First-principles data

With r2SCAN0, we obtain for ErPdBi in F-43m a c33 of 152 GPa, a c44 of 52.6 GPa and a c66 of 52.6 GPa.
Calculations on URu2Si2 in I4/mmm with r2SCAN+D4 yield an a of 4.153 angstrom and a unit-cell edge length c of 9.521 angstrom. As measured, it has a = 4.128, c = 9.592 Å (ThCr2Si2 type, 294 K).
With revPBE, we obtain for natrotantite (Na2Ta4O11) a calculated minimum direct band gap of 3.59 eV. Measurements on it find a smallest direct gap of 4.5 eV (powder, UV-vis diffuse reflectance).
Calculations on C15 LaRh2 with HSEsol yield a cell volume per atom of 17.9 Å³/atom. As measured, it has a volume of 18.63 Å³/atom (diffraction).
With DFT (r2SCAN), we obtain for K1 S8 Sb5 in Pc, #7 an a of 8.353 angstrom, a b-axis length of 19.694 angstrom, a unit-cell edge length c of 12.356 angstrom and a ∠(a, c) of 131.64 deg.
With revPBE+D3, we obtain for KSbSe2 in P-1 a cell volume per atom of 29.2 Å³/atom. Measurements on KSbSe2 (P-1) find a volume of 30.48 Å³/atom (diffraction).
With DFT (PBEsol), we obtain for FeAl2O4 in Fd-3m a modulus of elasticity in shear (isotropic) of 76.4 GPa, an isotropic modulus of elasticity E of 203 GPa, an effective isotropic Poisson ratio of 0.329, a c11 of 262 GPa, a c12 of 166 GPa and a c13 of 166 GPa. In the lab, it shows a shear modulus of 84.5 GPa (hercynite, spinel, single crystal, 298 K), a Poisson's ratio of 0.324 (spinel, 298 K, Hill average from single-crystal constants, ultrasonic pulse), a C11 of 266 GPa (hercynite, spinel, single crystal, 298 K) and a C12 of 182.5 GPa (single crystal, MHz ultrasonics).
With AM05, we obtain for Cs2 Sb1 in Pnma, #62 (remark: it relaxed far from the starting structure) a calculated E_gap of 0.20 eV.
Calculations on EuF2 in Fm-3m with revPBE yield a net spin moment of 2.33 μB per atom.
Calculations on double perovskite strontium yttrium tantalate with HSE06+D3 yield an a of 5.747 angstrom, a b-axis length of 5.829 angstrom, a unit-cell edge length c of 9.971 angstrom and a ∠(a, c) of 125.02 deg.
Calculations on calcium silicon nitride in Pbca, #61 with DFT (r2SCAN) yield an a of 5.116 angstrom, a b-axis length of 10.188 angstrom and a unit-cell edge length c of 14.787 angstrom. In experiments on it, a = 5.123, b = 10.207, c = 14.823 Å (150 K, X-ray diffraction, on the paper's own axes).
Calculations on GaBr3 in P21/c with optB86b-vdW yield a calculated E_gap of 2.91 eV.
With PBE0, we obtain for YCrO4 in I41/amd a formation energy per atom of -2.60 eV atom⁻¹.
With SCAN, we obtain for Cs2 Ge3 Se8 Zn1 in P212121, #19 a cell volume per atom of 31.2 Å³/atom. When it is measured, the volume is 30.14 Å³/atom (293 K, diffraction).
Calculations on C14 ScFe2 with PBE+D3 yield a formation energy per atom of -0.29 eV atom⁻¹.
Calculations on A7 antimony with DFT (r2SCAN) yield a longitudinal acoustic velocity (vL) of 3.24 km s⁻¹, a transverse elastic wave velocity of 1.97 km s⁻¹ and a Debye temperature TD of 193 K. In the lab, it shows a longitudinal speed of sound of 3.14 km/s (298 K), a transverse speed of sound of 1800 m/s (α-As type) and a Debye temperature of 200 K (0 to 300 K, approximate value).
With SCAN, we obtain for magnesium aluminate spinel in Fd-3m, #227 a longitudinal acoustic velocity (vL) of 9.87 km s⁻¹, a transverse elastic wave velocity of 5.48 km s⁻¹ and a Debye temperature TD of 850 K. Measurements on it find a longitudinal speed of sound of 9.76 km/s (spinel, single crystal, 298 K, Hill average from single-crystal elastic constants), a transverse speed of sound of 5.54 km/s (spinel, polycrystal) and a Debye temperature of 862 K (300 K, from elastic constants, derived from measured elastic moduli at T).
Calculations on spinel ZnCr2S4 in Fd-3m with BLYP (remark: the highest of several) yield a long-wavelength LO phonon frequency ωLO of 350 1/cm.
Calculations on fcc gold with PBE0 yield an a of 4.129 angstrom. In the lab, it shows a = 4.08 Å (fcc).
With revTPSS, we obtain for Na2In2GeSe6 in Cc an a of 12.678 angstrom, a b-axis length of 8.368 angstrom, a unit-cell edge length c of 12.914 angstrom and a ∠(a, c) of 108.29 deg.
With r2SCAN+D4, we obtain for brownmillerite-type Sr2Co2O5 in Ima2, #46 a formation energy per atom of -2.13 eV atom⁻¹.
Calculations on orthorhombic bixbyite manganese(III) oxide with vdW-DF-cx yield a cell volume per atom of 10.4 Å³/atom. As measured, it has a volume of 10.44 Å³/atom (diffraction).
Calculations on A15 trichromium silicide with r2SCAN+D3 yield an a of 4.474 angstrom. In experiments on it, a = 4.555 Å (A15).
Calculations on Cs2 Se8 Sn3 Zn1 in P212121, #19 with optB86b-vdW yield a calculated E_gap of 0.96 eV. In the lab, Cs2 Se8 Sn3 Zn1 (P212121) shows a band gap of 2.12 eV (orthorhombic).
Calculations on monoclinic arsenic telluride with r2SCAN+rVV10, Reuss's bound at 300 K yield a compression modulus of 22 GPa. In the lab, it shows a bulk modulus of 24 GPa (powder, high-pressure X-ray diffraction).
Calculations on B11 TiAg with optB86b-vdW yield a formation energy per atom of -0.07 eV atom⁻¹. In the lab, it shows a formation enthalpy of -3.199 kJ/mol (powder, direct synthesis calorimetry).
Calculations on triclinic CuWO4 in P-1 with revTPSS, Reuss's bound, as under hydrostatic pressure yield a compression modulus of 70 GPa. In experiments on it, the bulk modulus is 139 GPa.
Calculations on Cr in Im-3m with DFT (LDA) yield a cell volume per atom of 10.8 Å³/atom. Experimentally, it has a volume of 11.99 Å³/atom (diffraction).
Calculations on Cl1 O8 Pb2 Se2 V1 in P21, #4 with MS2 yield a formation energy per atom of -1.37 eV atom⁻¹.
With RPBE, we obtain for iodine monochloride in P21/c, #14 (remark: it relaxed far from the starting structure) a formation energy per atom of -0.18 eV atom⁻¹. In the lab, it shows a formation enthalpy of -8.4 kcal/mol (298 K).
With DFT (r2SCAN), we obtain for K1 O10 V4 in Cmcm, #63 an a of 3.643 angstrom, a b-axis length of 11.477 angstrom and a unit-cell edge length c of 19.014 angstrom. Experimentally, K1 O10 V4 (Cmcm) has a = 3.678, b = 11.612, c = 18.633 Å (diffraction, on the paper's own axes).
With hybrid DFT (HSE06), we obtain for tarapacaite (potassium chromate) an a of 7.684 angstrom, a b-axis length of 5.981 angstrom and a unit-cell edge length c of 10.470 angstrom. In the lab, it shows a = 5.92 Å (oP28, on the paper's own axes).